Computed values

[r²SCAN] LiSbSe2 (space group Fd-3m): mean atomic volume = 23.2 Å^3/atom
[r2SCAN+rVV10] CsAsH2 (space group P4/mbm): mean atomic volume = 22.9 Å^3/atom
[r²SCAN] Y3Sc2Si3 (space group P63/mcm): mean atomic volume = 22.5 Å^3/atom
[vdW-DF3-opt2] NbHg2AgF6 (space group P-31m): mean atomic volume = 16.2 Å^3/atom
[r2SCAN+rVV10] In4Cd5Ag2Se12 (space group P2_1): mean atomic volume = 28.3 Å^3/atom
[r²SCAN] ZnAg2SiO4 (space group P4_2/nnm): mean atomic volume = 13.9 Å^3/atom; vs observed: ZnAg2SiO4 (Pc): volume = 12.98 Å³/atom (diffraction)
[r²SCAN] Nb3NaB8 (space group P6/mmm): mean atomic volume = 9.3 Å^3/atom
[r²SCAN] OsHfSi (space group F-43m): mean atomic volume = 18.4 Å^3/atom
[r²SCAN] Cd4Ir (space group Im-3m): mean atomic volume = 24.1 Å^3/atom
[r²SCAN] SrNF (space group C2/m): mean atomic volume = 15.7 Å^3/atom
[r2SCAN+rVV10] cubic potassium hexafluoroantimonate(V): mean atomic volume = 15.7 Å^3/atom
[rev-vdW-DF2] TaICl6 (space group C2): mean atomic volume = 30.5 Å^3/atom
[r2SCAN+rVV10] AgSr2PI2 (space group P6_3/mmc): mean atomic volume = 32.9 Å^3/atom
[r²SCAN] TcGe (space group P213): mean atomic volume = 14.5 Å^3/atom
[rev-vdW-DF2] Sn2SiF8 (space group C2): mean atomic volume = 14.2 Å^3/atom
[r2SCAN+rVV10] Pb2Pt3Se2 (space group Cmcm): mean atomic volume = 22.5 Å^3/atom